Calculated properties

ordered AgCd0.5Zn1.5GaS4 (P1) (uniaxial [010] strain of -3%) was studied in HSEsol, where its calculated bandgap energy equals 2.51 eV.
CsNa2Cl3 (P-3m1) was studied in PBEsol0, where its calculated bandgap energy equals 6.59 eV.
Within DFT (r2SCAN), SnGe (C2/m) (-1.2% biaxial strain in the (010) plane) is found to have a calculated bandgap energy of 0.00 eV.
Measurements on CaSnO3 (R-3) find a band gap of 4.4 eV (powder, optical absorption). Within DD-r2SCANH, CaSnO3 (calcium tin oxide) (R-3) is found to have a calculated bandgap energy of 6.04 eV.
Within r2SCAN0, ordered In0.25Ga0.75TlSe2 (P3m1) is found to have a calculated bandgap energy of 1.14 eV.
When ZnSiP2 (I-42d) is measured, the band gap is 2.1 eV (chalcopyrite). chalcopyrite zinc silicon diphosphide (I-42d) was studied in hybrid DFT (HSE06), where its calculated bandgap energy equals 2.00 eV.
Within hybrid DFT (HSE06), Co6AgAl2 (Fmmm) (remark: doubtful: it relaxed to a cell whose proportions differ from the given one's by over 8%) is found to have a calculated bandgap energy of 0.00 eV.
Within B1WC, CaY2ZrO6 (R3) ([0001]–[11-20] shear strain: +6.75%) is found to have a calculated bandgap energy of 6.01 eV.
Experimentally, Mg0.5Zn0.5O (alloy, P63mc) has a band gap of 4.5 eV (film). ordered Mg0.5Zn0.5O (Pna2_1) was studied in HSE06@PBE, where its calculated bandgap energy equals 3.92 eV.
Within PBEsol+DMFT, Ba4Rh2AuZn (P-6m2) is found to have a calculated bandgap energy of 0.00 eV.
Within DFT (r2SCAN), Ta5C3P2 (R-3m) (uniaxial [0001] strain of +1.5%) is found to have a calculated bandgap energy of 0.00 eV.
Within DFT (r2SCAN), Ge6S3Se2Te (Cm) is found to have a calculated bandgap energy of 0.20 eV.
Within DFT-LDA, CdZn2Se2Te (P3m1) is found to have a calculated bandgap energy of 0.00 eV.
Within hybrid DFT (HSE06), Mg2ZnSb2 (Ibam) is found to have a calculated bandgap energy of 0.00 eV.
IrGe4 (P3_121) (-3% biaxial strain parallel to (0001)) was studied in hybrid DFT (HSE06), where its calculated bandgap energy equals 0.00 eV.
Ge2Al2S5 (P-3m1) was studied in HSE03, where its calculated bandgap energy equals 0.00 eV.
Within DFT (r2SCAN), Cu2CdGeSe2Te2 (Fmm2) (remark: doubtful: the gap is so narrow that the bands may be crossed or inverted) is found to have a calculated bandgap energy of 0.02 eV.
Within DFT (r2SCAN), In2Al4P3As3 (P3m1) is found to have a calculated bandgap energy of 1.05 eV.
Within hybrid DFT (HSE06), BeTl2PbTe4 (Fmm2) (same cell size and shape as BeTl2GeTe4) is found to have a calculated bandgap energy of 0.00 eV.
Within r2SCAN+SOC, ZnIn5 (Cmmm) is found to have a calculated bandgap energy of 0.00 eV.
Within DFT (r2SCAN), Rb2N2F (C2/m) is found to have a calculated bandgap energy of 0.00 eV.
Cu2SnSb (P-6m2) (same cell size and shape as Ni2SnSb) was studied in DFT (r2SCAN), where its calculated bandgap energy equals 0.00 eV.
Within M06-SX, ordered HfRhSb0.75As0.25 (P-43m) (same cell size and shape as Ti4Rh4Sb3As) is found to have a calculated bandgap energy of 1.75 eV.
Ga5In2P4Sb3 (R3m) was studied in DFT-LDA, where its calculated bandgap energy equals 0.00 eV.
Within hybrid DFT (HSE06), ordered Mg0.125Cd0.125Hg0.5Zn0.25Te (Cm) is found to have a calculated bandgap energy of 0.74 eV.
NaGaCl3Br (Cm) (uniaxial strain ∥ [010]: -3.6%, transverse dimensions constant) was studied in evGW0@r2SCAN, where its calculated bandgap energy equals 7.36 eV.
tetragonal CHN (I4mm) (4 GPa) was studied in HSE06+D3, where its calculated bandgap energy equals 7.67 eV.
alpha-YDS (uniaxial [001] strain of -1%) was studied in optB88-vdW, where its calculated bandgap energy equals 4.85 eV.
C11H20N2O3 (P1) was studied in SCAN0, where its calculated bandgap energy equals 7.41 eV.
C18H16N2S4 (P-1) was studied in r2SCAN+D3(BJ), where its calculated bandgap energy equals 0.82 eV.
In the lab, N2 (Pa-3) shows an optical gap of 8.5 eV (film, 6 K, VUV absorption). Within rev-vdW-DF2, N (P63/mmc) is found to have a calculated bandgap energy of 6.78 eV.
NiAg5In4 (C2/m) (+1.2% biaxial strain parallel to (001)) was studied in optB88-vdW, where its calculated bandgap energy equals 0.00 eV.